Calculated properties

AgAlTe2 [Pmn21] by PET-OMat-S (machine-learned potential) (remark: without LO-TO splitting) -> ω_max(Γ) 336 cm⁻¹
K2RuZnC6N6 [Fm-3m] by r2SCAN -> CBM effective mass 0.66 m0
BaCdSn [P63/mmc] by PBEsol -> C33 29.48 GPa, C44 26.52 GPa, Poisson's ratio (Voigt–Reuss–Hill average) 0.221, v_L (polycrystal) 3.232 km s⁻¹, transverse elastic wave velocity in the polycrystal 1.935 km s⁻¹, Debye temperature Θ_D from the average sound velocity 199.4 K
ReV2 [P-3m1] by PET-MAD-S 1.6 (machine-learned potential) (remark: without LO-TO splitting) -> ω_max(Γ) 249 cm⁻¹
W2NbSi6 [Fmmm] by HSE06 -> calculated bandgap 0.00 eV
SiGe3C6 [Cm] by PBEsol (remark: doubtful: the gap is so narrow that the bands may be inverted) -> CBM effective mass 0.50 m0
Al4N2PAs [I-42m] by PBEsol -> ΔH_f -0.66 eV/atom
L12 SnPt3 by optB88-vdW -> V/N 16.8 Å^3/atom; vs expt.: volume = 16.00 Å³/atom (diffraction)
Zn2CdMgBa2Se6 [C2/m], (010)-plane biaxial strain: +1.6%, cell clamped out of plane by PBEsol -> strain energy per atom 3.006 meV atom⁻¹, half-trace of the in-plane stress tensor (compression negative) 1.152 GPa
gamma titanium aluminide, +2.4% shear deformation between [001] and [110] by HSE06 -> density of states within about 0.2 eV of the Fermi energy 0.554 states/eV per atom, average band velocity magnitude at E_F 5.431 10⁵ m/s, strain energy per atom 3.707 meV atom⁻¹, stress in shear 3.082 GPa
Ga5N4As [I-4m2] by PBEsol -> V/N 13.2 Å^3/atom
Mn3FeRh2 [P4/mmm] by SevenNet-0 (machine-learned potential) -> ΔH_f -0.11 eV/atom
Cr2SrC2 [I4/mmm], -0.5% biaxial strain parallel to (001) by PBEsol -> density of states within about 0.2 eV of the Fermi energy 0.884 states/eV per atom, largest local spin magnetic moment μ_spin 0.001 μ_B, strain energy per atom 0.671 meV atom⁻¹, half-trace of the in-plane stress tensor (compression negative) -1.349 GPa
GaZnBa [P4/nmm] by vdW-DF-C09 (remark: doubtful: the average over energy may be far from the value at the Fermi level itself, and can even change the other way) -> density of states within about 0.2 eV of the Fermi energy 0.593 states/eV per atom
CdHg4Se3Te2 [Imm2], +1.6% biaxial strain in the (001) plane by r2SCAN+rVV10 -> V/N 31.3 Å^3/atom
ThNa2As2 [P-3m1], +1.2% biaxial strain parallel to (11-20) by HSE06 -> relative change in the (11-20) interplanar spacing -0.638 %
Al3V2Nb [C2/m] by r2SCAN (remark: without LO-TO splitting) -> ω_max(Γ) 372 cm⁻¹
SiGeO4 [Cc] by r2SCAN-L -> calculated lowest direct bandgap 4.891 eV
CoPdNi4 [P3m1], -1.2% uniaxial strain along [11-20] by r2SCAN+rVV10 -> net spin moment 0.86 μB per atom
SnBaS3 [C2/m] by PET-OMAD-S (machine-learned potential) -> bulk modulus K 40 GPa
Zn4Cd2SeTe5 [P3m1] by PBEsol -> V/N 28.9 Å^3/atom
Ca6SSe3Te2 [C2/m] by PBEsol -> ΔH_f -1.92 eV/atom
NaBiTe2 [R-3m] by HSE06 -> calculated bandgap 1.58 eV
hafnium oxide (HfO2) [C2/m] by PET-OMat-S (machine-learned potential) -> V/N 14.7 Å^3/atom; vs expt.: HfO2 (P21/c): volume = 11.53 Å³/atom (diffraction)
InAl3AsPSb2 [Cm] by HSE06 -> V/N 26.5 Å^3/atom
CsAgPo [P4/nmm] by CAM-B3LYP+SOC -> calculated lowest direct bandgap 2.426 eV
NaK2N9 [C2/m] by GW (G0W0 from PBE) -> calculated bandgap 6.92 eV
ZnCaCl4 [I41/a] by HSE06 -> max. Γ phonon freq. (computed cell) 287.2 cm⁻¹
FeMn2CrZr2 [C2/m] by MACE-MPA-0 (machine-learned potential) -> V/N 14.8 Å^3/atom
SnHgCu2Se3Te [Cm], (010)-plane biaxial strain: -1.5%, cell clamped out of plane by HISS+SOC (remark: doubtful) -> calculated bandgap 0.54 eV
Zn2AlIn [P4/mmm] by BEEF-vdW -> lowest Γ-point phonon frequency excluding acoustic modes (imaginary reported as negative) 17.80 cm⁻¹
SrPbSO6 [P312] by HSE06 (remark: doubtful) -> m_h* (harmonic average over directions) 5.073 m0